{"formula": "fluorite-type In2Au", "xc": "DFT-PBE", "bulk modulus K [GPa]": 54}
{"formula": "GaAgSeS", "sg": "I212121", "xc": "LAK", "harmonic average of the effective mass of holes over crystal directions [m_0]": 0.549}
{"formula": "Ti2S3Se", "case": "ultrathin sheet, on the lattice of Mo2S3Se", "xc": "DFT (LDA)", "remark": "doubtful", "vacuum work function [eV]": 5.9}
{"formula": "MoCrO6", "sg": "P4212", "xc": "DFT-PBEsol", "remark": "doubtful: it includes the strain energy of another functional's geometry", "heat of formation [eV per atom]": -1.7}
{"formula": "β-Ge3N4", "sg": "P63/m", "case": "+2% biaxial strain in the (0001) plane, other dimensions held", "xc": "PBE0@PBE", "calculated electronic band gap [eV]": 3.3}
{"formula": "NbTaLi2O6", "sg": "R3", "xc": "HSE06@PBE", "calculated direct band gap [eV]": 6.047}
{"formula": "RbO4Cl", "sg": "F-43m", "xc": "mBJ", "m_e* [m_0]": 1.10}
{"formula": "V2O2Te", "sg": "I41md", "case": "at 5 GPa", "xc": "DFT-PBEsol", "mean atomic volume [Å3/atom]": 14}
{"formula": "C", "case": "ultrathin sheet, +2.4% biaxial strain in its plane", "xc": "SCC-DFTB+LJ (tight binding)", "calculated electronic band gap [eV]": 0.0}
{"formula": "ScTeCl", "case": "ultrathin sheet, +3.6% uniaxial strain in its plane, at right angles to a shortest lattice vector", "xc": "DFT-PBEsol", "wavenumber of the lowest-lying optical phonon at the Brillouin zone centre (negative if imaginary) [1/cm]": 26.80}
{"formula": "CuGaOS", "sg": "P3m1", "xc": "SevenNet-l3i5 (machine-learned potential)", "remark": "without LO-TO splitting", "highest-frequency Γ mode without LO–TO splitting [1/cm]": 376}
{"formula": "HgNdMgNa", "sg": "F-43m", "case": "+2% uniaxial strain along [001], other dimensions held", "xc": "DFT-r2SCAN", "remark": "not the ground state", "near-Fermi-level density of states (DOS, window half-width ≈ 0.2 eV) [states/eV per atom]": 1.845, "mean magnitude of the group velocity on the Fermi surface [10⁵ m/s]": 1.728, "spin polarization P close to the Fermi level [%]": 49.07, "maximum spin magnetic moment on a single atom [μ_B]": 3.297, "strain energy [meV atom⁻¹]": 0.507, "uniaxial stress σ (positive in tension) [GPa]": 0.545}
{"formula": "SnC", "sg": "P63/mmc", "case": "on the lattice of TiC", "xc": "DFT-PBEsol", "average nearest-neighbor distance [Å]": 2.068, "⟨d⟩ from the Sn site to its 5 NNs [Å]": 2.091}
{"formula": "In4NAs3", "sg": "Pmm2", "case": "+2% biaxial strain in the (010) plane", "xc": "DFT (LDA)", "average of the two in-plane principal stresses (tension taken as positive) [GPa]": 2.481}
{"formula": "AlTlF4", "sg": "I4/mcm", "case": "-0.75% biaxial strain in the (110) plane", "xc": "DFT-PBE", "remark": "doubtful", "harmonic average of the effective mass of holes over crystal directions [m_0]": 1.299}
{"formula": "GeSi2O6", "sg": "C2", "case": "+2.4% uniaxial strain along [001], other dimensions held", "xc": "rigid-ion Morse (force field)", "strain energy [meV atom⁻¹]": 1.810, "uniaxial stress σ (positive in tension) [GPa]": 1.731}
{"formula": "TaSbO5", "sg": "I4mm", "case": "at 15 GPa", "xc": "DFT-PBEsol", "mean atomic volume [Å3/atom]": 16}
{"formula": "Al2Mg3N4", "sg": "C2/c", "case": "-2.25% biaxial strain in the (010) plane, other dimensions held", "xc": "HSE06@PBE", "calculated direct band gap [eV]": 4.373}
{"formula": "Mg3Sb2", "sg": "P-3m1", "case": "-1.6% uniaxial strain along [0001]", "xc": "DFT (LDA)", "strain energy [meV atom⁻¹]": 1.585, "uniaxial stress σ (positive in tension) [GPa]": -1.249}
{"formula": "SnTiBa2O6", "sg": "Amm2", "case": "+1.6% uniaxial strain along [100]", "xc": "PET-OMat-S (machine-learned potential)", "strain energy [meV atom⁻¹]": 2.087, "uniaxial stress σ (positive in tension) [GPa]": 2.887}
{"formula": "CdTe", "sg": "P6422", "xc": "DFT-PBE", "mean atomic volume [Å3/atom]": 32, "measured": "CdTe (F-43m): volume = 34.01 Å³/atom (diffraction)"}
{"formula": "SnSe2", "case": "ultrathin sheet", "xc": "DFT-PBEsol", "calculated electronic band gap [eV]": 0.7}
{"formula": "In2AlN3", "sg": "Cmc21", "case": "-2.4% biaxial strain in the (100) plane", "xc": "GLLB-SC", "calculated electronic band gap [eV]": 1.9}
{"formula": "TiAlBaLaO6", "sg": "F-43m", "xc": "DFT-r2SCAN", "mean atomic volume [Å3/atom]": 12}
{"formula": "WPb3S6", "sg": "Fm-3m", "xc": "DFT-PBEsol", "calculated electronic band gap [eV]": 0.0}
{"formula": "VMoS2Se2", "sg": "P3m1", "case": "+1.5% biaxial strain in the (0001) plane", "xc": "PBE+D3(BJ)", "remark": "doubtful: the average over energy may be far from the value at the Fermi level itself, and can even change the other way", "near-Fermi-level density of states (DOS, window half-width ≈ 0.2 eV) [states/eV per atom]": 0.292, "spin polarization P close to the Fermi level [%]": -48.61}
{"formula": "MnSb2F12", "case": "sheet, +1.5% uniaxial strain in its plane, at right angles to a shortest lattice vector, other dimensions held", "xc": "DFT-r2SCAN", "conduction band minimum below the vacuum level [eV]": 5.7}
{"formula": "In2HgSe4", "sg": "I-4", "case": "-0.75% biaxial strain in the (001) plane", "xc": "DFT-PBE", "harmonic average of the effective mass of holes over crystal directions [m_0]": 0.204, "strain energy [meV atom⁻¹]": 0.361, "average of the two in-plane principal stresses (tension taken as positive) [GPa]": -0.242}
{"formula": "1T-HfSe2", "xc": "PET-MAD-S 1.6+D3(BJ) (machine-learned potential)", "remark": "without LO-TO splitting", "highest-frequency Γ mode without LO–TO splitting [1/cm]": 230}
{"formula": "ScLaO3", "sg": "C2/m", "case": "at 3 GPa", "xc": "DFT-PBE", "calculated electronic band gap [eV]": 3.7, "measured": "ScLaO3 (Pnma) at ambient pressure: band gap = 6.0 eV (onset of optical conductivity)"}
{"formula": "Ag3Sn", "sg": "Pm-3m", "xc": "DFT-PBE", "near-Fermi-level density of states (DOS, window half-width ≈ 0.2 eV) [states/eV per atom]": 0.312, "mean magnitude of the group velocity on the Fermi surface [10⁵ m/s]": 11.37, "G_VRH [GPa]": 20.43, "Hill Young's modulus E_H [GPa]": 56.44, "C11 [GPa]": 98.96, "C12 [GPa]": 69.21, "measured": "Ag3Sn (Pmmn): Young's modulus = 78.9 GPa (nanoindentation)"}
{"formula": "AuCuO2", "sg": "R-3m", "xc": "DFT (LDA)", "near-Fermi-level density of states (DOS, window half-width ≈ 0.2 eV) [states/eV per atom]": 0.479, "mean magnitude of the group velocity on the Fermi surface [10⁵ m/s]": 3.339}